DFT results

| Formula | Symmetry | measured | Functional | Remark | Bulk over shear modulus | Longitudinal sound speed [km/s] | Transverse sound speed [km/s] | Mean sound speed [km/s] | Debye temperature [K] | Minimum lattice thermal conductivity [W/(m K)] |
|---|---|---|---|---|---|---|---|---|---|---|
| LaSn2 | No. 63 | - | DFT (r2SCAN) | metallic, and in good metals electrons carry most of the heat | 1.95 | 3.51 | 1.94 | 2.16 | 206 | 0.42 |
| Sr2SnMoO6 | P21/c | - | DFT (r2SCAN) | - | 2.31 | 6.58 | 3.45 | 3.86 | 487 | 1.4 |
| ordered Zr3In0.5Ga0.5 | No. 123 | - | DFT (r2SCAN) | metallic, and in good metals electrons carry most of the heat | 1.86 | 4.96 | 2.77 | 3.09 | 331 | 0.76 |
| FeSiO3 | C2/c | FeSiO3 (Pbca): longitudinal speed of sound 6.524 km/s (295 K, Voigt-Reuss-Hill average of measured elastic constants), mean speed of sound 4.026 km/s (measured elastic constants); FeSiO3 (phase not stated): Debye temperature 567 K (298 K, from elastic constants); FeSiO3 (pyroxene (ferrosilite), Pbca): transverse speed of sound 3.72 km/s | r²SCAN+U | - | 2.08 | 5.88 | 3.18 | 3.55 | 473 | 1.4 |
| BaSrMnSe3 | No. 62 | - | r²SCAN+rVV10 | - | 1.83 | 3.90 | 2.19 | 2.44 | 238 | 0.49 |
| BiOF | Pbcm | - | DFT (r2SCAN) | - | 1.98 | 3.32 | 1.83 | 2.04 | 247 | 0.65 |
| Fe5Pt4Au | No. 123 | - | DFT (r2SCAN) | metallic, and in good metals electrons carry most of the heat | 2.52 | 4.59 | 2.34 | 2.62 | 323 | 0.88 |
| CuHg2GaSe4 | No. 82 | - | r²SCAN+rVV10 | - | 3.10 | 3.54 | 1.68 | 1.89 | 192 | 0.45 |